Simulation summary

In₂SeS (#187), +1% (0001) biaxial strain by r2SCAN+D3(BJ) -> cell volume per atom 28.4 Å^3/atom
ZnMg₃Si₂O₈ (#166) by PBEsol+D3(BJ) -> formation enthalpy -2.74 eV atom⁻¹
Al3BN4 (Pm), at 8 GPa by PET-OMat-S+D3(BJ) (machine-learned potential) -> cell volume per atom 8.9 Å^3/atom
AlCl3 (C2/m), +2% biaxial strain in the (001) plane by PBE+D3(BJ) -> unit-cell parameter a 6.050 Å, b 10.47 Å, unit-cell edge length c 6.135 Å, crystal density 2.405 g/cm3, average nearest-neighbor distance ⟨d_NN⟩ 2.344 Å, minimum first-shell coordination distance d_min of Cl 2.343 Å; vs observed: AlCl3 (C2/m): a = 5.914, b = 10.234, c = 6.148 Å (diffraction structure refinement, on the paper's own axes); unstrained AlCl3 (D015, C2/m): density = 2.44 g/cm³
SrSe₂ (#139), constrained to the CaSe₂ lattice by PBE+D3(BJ) -> min. optical phonon freq. at Γ (imag. as negative) 97.95 1/cm
Nb₂S₅ (#59), under 4 GPa by DFT (PBE) -> DOS near E_F (about ±0.4 eV) 0.311 states/eV per atom
cubic K₂SiF₆ (#225) by DFT (PBEsol) -> m_e* 0.56 m_e
HfPtS2Se2, sheet, +1.6% biaxial strain in its plane by SCAN (remark: doubtful) -> EA 5.11 eV
Pb₂Cs₂Cl₃Br₃ (#99) by HSE03 (remark: doubtful: it includes the strain energy of another functional's geometry) -> relative energy E_rel (reference: P-4m2 ordering) -0.608 meV/atom
Ag₃As (#194) by PET-OMAD-S (machine-learned potential) -> C44 9.47 GPa, Poisson's ratio (Voigt–Reuss–Hill average) 0.434, longitudinal acoustic velocity (polycrystalline average) 3.425 km s⁻¹, polycrystalline transverse sound velocity 1.169 km s⁻¹, Debye characteristic temperature from elastic data 150.5 K
Ti₄HfC₂N₃ (#160), +0.5% (0001) biaxial strain by GFN1-xTB (tight binding) -> strain energy 0.876 meV/atom, mean in-plane stress (negative in compression) 2.156 GPa
Ti3Pb (P63/mmc) by PET-OMAD-S (machine-learned potential) -> formation enthalpy -0.13 eV atom⁻¹
Fe₃MnN (#123) by DFT (PBEsol) -> DOS near E_F (about ±0.2 eV) 1.152 states/eV per atom, spin polarization near E_F -33.28 %, largest single-site spin moment (m_max) 2.962 μB
NbTaLi₂O₆ (#148), +4.5% (0001) biaxial strain by DFT (PBEsol) -> cell volume per atom 11.2 Å^3/atom
SnSiO₄ (#173) by DFT (PBE) -> cell volume per atom 19.2 Å^3/atom
HfCoVSi2 (I-4m2) by DFT (PBEsol) -> N(E_F) 0.622 states/eV per atom, spin polarization near E_F -15.96 %, largest single-site spin moment (m_max) 0.831 μB
CuPt-ordered In₂AsSb by MS2 (remark: doubtful: it includes the strain energy of another functional's geometry) -> formation enthalpy -0.13 eV atom⁻¹
Mo₄S₃Se₅ (#156), ordering with P3m1 symmetry, 30% of pairs unlike by PBE+D3(BJ) -> cell volume per atom 18.7 Å^3/atom
Ti₂SiGe (#10), -3.6% [100] uniaxial strain by DFT (PBEsol) -> cell volume per atom 14.6 Å^3/atom
Pb2ZrTiO6 (P4/mmm) by DFT (PBEsol) -> cell volume per atom 13.2 Å^3/atom
hcp Au (P63/mmc) by DFT (PBE) -> cell volume per atom 18.3 Å^3/atom; vs observed: volume = 17.77 Å³/atom (diffraction)
Nb7Co6 (R-3m), +2% biaxial strain in the (0001) plane by DFT (PBEsol) -> cell volume per atom 14.2 Å^3/atom
Nb7MoN8 (Pmm2), +1.6% biaxial strain in the (010) plane by PET-OMat-S (machine-learned potential) -> strain energy 10.75 meV/atom, mean in-plane stress (negative in compression) 9.805 GPa
Cd6Se3TeS2 (P2) by PET-OMat-S (machine-learned potential) -> cell volume per atom 26.2 Å^3/atom
ZrTi₂HfO₈ (#25) by DFT (PBEsol) -> cell volume per atom 12.7 Å^3/atom
greenockite (CdS), -2% [11-20] uniaxial strain by HSE06@PBE -> computed VBM–CBM gap 2.06 eV; vs observed: unstrained CdS (hexagonal, P63mc): band gap = 2.42 eV
TaLiO₃ (#167), -2.25% [1-100] uniaxial strain by PW91 -> computed VBM–CBM gap 3.13 eV; vs observed: unstrained TaLiO3 (R3c): band gap = 4.7 eV
SnGaMn₆C₂ (#123) by rSCAN -> net magnetic moment μ 1.63 μB per atom
Y3LuSi6N8O6 (Cm) by DFT (PBE) -> computed E_g^dir 3.460 eV
ZrHfN₂ (#2) by DFT (PBEsol) -> crystal density 10.69 g/cm3, average nearest-neighbor distance ⟨d_NN⟩ 2.251 Å
GeSb₂SeTe₃, ultrathin sheet by HSE06@PBE (remark: doubtful: the step to a band edge, which was taken from another method's bands, may not hold here) -> ionisation energy 4.54 eV
α-CaH₂ by PW91 -> computed E_g^dir 3.729 eV